First-principles data

In2ClBr in R-3m | GGA-PBEsol | shear modulus (Hill average) 5.63 GPa | Young's modulus (Hill average) 15.56 GPa | elastic constant C11 30.52 GPa | elastic constant C12 15.87 GPa | elastic constant C13 20.57 GPa
Hf5Si4N in #166 | MACE-MPA-0 (machine-learned potential) | shear modulus (Hill average) 48.05 GPa | Young's modulus (Hill average) 129.5 GPa | elastic constant C11 180.9 GPa | elastic constant C12 106.6 GPa | elastic constant C13 126.9 GPa | elastic constant C33 202.6 GPa
TaNb5As2P4 in Imm2 | SevenNet-0 (machine-learned potential) | shear modulus (Hill average) 62.29 GPa | Young's modulus (Hill average) 167.1 GPa | Poisson's ratio (Hill average) 0.341 | longitudinal speed of sound in a polycrystal 5.841 km/s | transverse speed of sound in a polycrystal 2.869 km/s | elastic Debye temperature 374.5 K
ordered Si0.125Ge0.875 in #156 | GGA-PBE | shear modulus (Hill average) 47.21 GPa | Young's modulus (Hill average) 113.2 GPa | elastic constant C11 131.2 GPa | elastic constant C12 33.60 GPa | elastic constant C13 22.63 GPa | elastic constant C33 143.0 GPa
ordered Si0.5Ge0.5 in #53 | GGA-PBE | shear modulus (Hill average) 54.67 GPa | Young's modulus (Hill average) 131.9 GPa
Ag2CuAl in #25 | SevenNet-l3i5 (machine-learned potential) | shear modulus (Hill average) 20.39 GPa | Young's modulus (Hill average) 57.36 GPa
InBAsSb in #160 | PET-MAD-S 1.6 (machine-learned potential) | shear modulus (Hill average) 41.82 GPa | Young's modulus (Hill average) 103.6 GPa | elastic constant C11 116.5 GPa | elastic constant C12 31.74 GPa | elastic constant C13 34.92 GPa | elastic constant C33 167.2 GPa
ordered InAuSb0.5AsP0.5 in #25 | PET-OMat-S (machine-learned potential) | shear modulus (Hill average) 5.84 GPa | Young's modulus (Hill average) 16.85 GPa
ordered AlP0.5As0.5 in #115 | GFN1-xTB (tight binding) | shear modulus (Hill average) 32.86 GPa | Young's modulus (Hill average) 85.03 GPa | elastic constant C11 120.7 GPa | elastic constant C12 30.83 GPa | elastic constant C13 54.48 GPa | elastic constant C33 97.32 GPa
YP in Fm-3m | PET-MAD-S 1.6 (machine-learned potential) | shear modulus (Hill average) 59.78 GPa | Young's modulus (Hill average) 143.9 GPa | elastic constant C11 201.6 GPa | elastic constant C12 20.76 GPa | elastic constant C44 45.05 GPa | Poisson's ratio (Hill average) 0.204
RuCoNi in #107 | PET-OMat-S (machine-learned potential) | shear modulus (Hill average) 111.5 GPa | Young's modulus (Hill average) 279.2 GPa | elastic constant C11 356.4 GPa | elastic constant C12 74.45 GPa | elastic constant C13 144.8 GPa | elastic constant C33 249.7 GPa
ordered GaSb0.25As0.75 in #215 | PET-MAD-S 1.6 (machine-learned potential) | shear modulus (Hill average) 38.13 GPa | Young's modulus (Hill average) 94.19 GPa | elastic constant C11 94.57 GPa | elastic constant C12 41.58 GPa | elastic constant C44 48.67 GPa | Poisson's ratio (Hill average) 0.235
barium metagermanate (BaGeO3) in #38 | MACE-MPA-0 (machine-learned potential) | shear modulus (Hill average) 34.23 GPa | Young's modulus (Hill average) 87.32 GPa | Poisson's ratio (Hill average) 0.276 | longitudinal speed of sound in a polycrystal 4.376 km/s | transverse speed of sound in a polycrystal 2.435 km/s | elastic Debye temperature 328.5 K
antifluorite Mg2Sn in Fm-3m, on the lattice of Mg2Pb | AM05 | shear modulus (Hill average) 24.55 GPa | Young's modulus (Hill average) 59.70 GPa | elastic constant C11 63.20 GPa | elastic constant C12 20.97 GPa | elastic constant C44 27.14 GPa | Poisson's ratio (Hill average) 0.216; vs experiment: unstrained Mg2Sn (Fm-3m): shear modulus = 34.2 GPa (Voigt average from measured stiffnesses), C11 = 82.4 GPa (300 K), C12 = 20.8 GPa (300 K), C44 = 36.6 GPa
Hf2N2Se in #164, on the lattice of Hf2N2S | SevenNet-0 (machine-learned potential) | shear modulus (Hill average) 59.18 GPa | Young's modulus (Hill average) 161.9 GPa | elastic constant C11 306.1 GPa | elastic constant C12 200.3 GPa | elastic constant C13 148.2 GPa | elastic constant C33 261.2 GPa
indium(II) sulfide (InS) in #194 | PBE+D3(BJ) | shear modulus (Hill average) 16.73 GPa | Young's modulus (Hill average) 42.61 GPa | elastic constant C11 75.21 GPa | elastic constant C12 25.64 GPa | elastic constant C13 14.14 GPa
rock-salt AgCl in Fm-3m | r²SCAN+D3(BJ) | shear modulus (Hill average) 8.38 GPa | Young's modulus (Hill average) 23.95 GPa | elastic constant C11 81.92 GPa | elastic constant C12 42.47 GPa | elastic constant C44 4.32 GPa; vs experiment: shear modulus = 8.1 GPa (rock salt, 300 K, Hill average of single-crystal constants, ultrasonic pulse), Young's modulus = 20 GPa, C11 = 60.1 GPa (NaCl type, single crystal, 298 K), C12 = 36.2 GPa (single crystal, 293 K, ultrasonic), C44 = 6.25 GPa (NaCl structure, single crystal, 298 K)
TaSiC2 in #186 | SevenNet-0 (machine-learned potential) (remark: doubtful: it relaxed to a cell whose proportions differ from the given one's by over 8%) | shear modulus (Hill average) 62.42 GPa | Young's modulus (Hill average) 168.5 GPa | elastic constant C11 284.8 GPa | elastic constant C12 136.4 GPa | elastic constant C13 159.4 GPa | elastic constant C33 213.4 GPa
rhombohedral barium titanium oxide | GGA-PBE | shear modulus (Hill average) 41.06 GPa | Young's modulus (Hill average) 107.6 GPa | energy relative to the Pm-3m structure -14.66 meV/atom | Poisson's ratio (Hill average) 0.310 | longitudinal speed of sound in a polycrystal 5.111 km/s; vs experiment: BaTiO3 (P4mm): Young's modulus = 110 GPa, Poisson's ratio = 0.3 (ceramic, approximate value), longitudinal speed of sound = 5.65 km/s (293 K, sample density 5.5 g/cm3); BaTiO3 (tetragonal, P4mm): shear modulus = 67 GPa (polycrystal, 293 K)
omeiite (OsAs2) in Pnnm | GGA-PBE | shear modulus (Hill average) 119.1 GPa | Young's modulus (Hill average) 287.4 GPa
KSbS2 in #166 | GGA-PBE | shear modulus (Hill average) 23.98 GPa | Young's modulus (Hill average) 59.96 GPa | elastic constant C11 77.67 GPa | elastic constant C12 20.57 GPa | elastic constant C13 24.41 GPa
ordered Sn0.5Si0.5O2 in #20, on the lattice of GeSiO4 | MACE-MPA-0 (machine-learned potential) | shear modulus (Hill average) 14.43 GPa | Young's modulus (Hill average) 33.34 GPa
TiWMoC2 in #160 | PET-OMat-S (machine-learned potential) | shear modulus (Hill average) 117.5 GPa | Young's modulus (Hill average) 301.5 GPa | elastic constant C11 400.2 GPa | elastic constant C12 101.8 GPa | elastic constant C13 176.5 GPa | elastic constant C33 384.8 GPa
FePt9 in #187 | PET-OMat-S (machine-learned potential) | shear modulus (Hill average) 39.96 GPa | Young's modulus (Hill average) 113.2 GPa | elastic constant C11 303.3 GPa | elastic constant C12 202.5 GPa | elastic constant C13 185.7 GPa | elastic constant C33 296.4 GPa
Hf2VN3 in #11 | PET-OMat-S (machine-learned potential) | shear modulus (Hill average) 133.2 GPa | Young's modulus (Hill average) 338.9 GPa | highest zone-centre vibration of the computed cell 594.3 cm⁻¹ | energy relative to the P2/m order 3.182 meV/atom | Poisson's ratio (Hill average) 0.272 | longitudinal speed of sound in a polycrystal 6.093 km/s
Y3Ga2AlN6 in #8 | SevenNet-l3i5+D3(BJ) (machine-learned potential) | shear modulus (Hill average) 38.98 GPa | Young's modulus (Hill average) 106.5 GPa | Poisson's ratio (Hill average) 0.366 | longitudinal speed of sound in a polycrystal 6.074 km/s | transverse speed of sound in a polycrystal 2.789 km/s | elastic Debye temperature 385.6 K
Cd3Hg3S4Se2 in Cm | Stillinger-Weber (force field) | shear modulus (Hill average) 29.46 GPa | Young's modulus (Hill average) 76.03 GPa
GdYPt2Sn2 in R3m | PET-OMat-S (machine-learned potential) | shear modulus (Hill average) 17.67 GPa | Young's modulus (Hill average) 49.65 GPa | elastic constant C11 110.4 GPa | elastic constant C12 74.73 GPa | elastic constant C13 77.87 GPa | elastic constant C33 104.5 GPa
Ti3Si3N8 in #146 | PET-OMat-S (machine-learned potential) | shear modulus (Hill average) 55.89 GPa | Young's modulus (Hill average) 153.1 GPa | elastic constant C11 271.5 GPa | elastic constant C12 133.8 GPa | elastic constant C13 165.7 GPa | elastic constant C33 301.9 GPa
ordered Mg0.5Zn0.5SnO3 in #146 | GGA-PBEsol | shear modulus (Hill average) 63.47 GPa | Young's modulus (Hill average) 167.6 GPa | elastic constant C11 289.2 GPa | elastic constant C12 135.8 GPa | elastic constant C13 89.61 GPa
NiO in R-3m | GGA-PBEsol | shear modulus (Hill average) 77.28 GPa | Young's modulus (Hill average) 207.9 GPa | elastic constant C11 324.6 GPa | elastic constant C12 165.8 GPa | elastic constant C13 186.7 GPa | elastic constant C33 289.2 GPa; vs experiment: shear modulus = 90.77 GPa (298 K, Voigt-Reuss-Hill average of measured pseudocubic elastic constants), Young's modulus = 231.9 GPa (single crystal, 298 K, Voigt-Reuss-Hill average of measured pseudocubic elastic constants)
FeSi-type ruthenium monosilicide | MACE-MPA-0 (machine-learned potential) | shear modulus (Hill average) 115.6 GPa | Young's modulus (Hill average) 289.6 GPa | elastic constant C11 300.3 GPa | elastic constant C12 142.5 GPa | elastic constant C44 149.3 GPa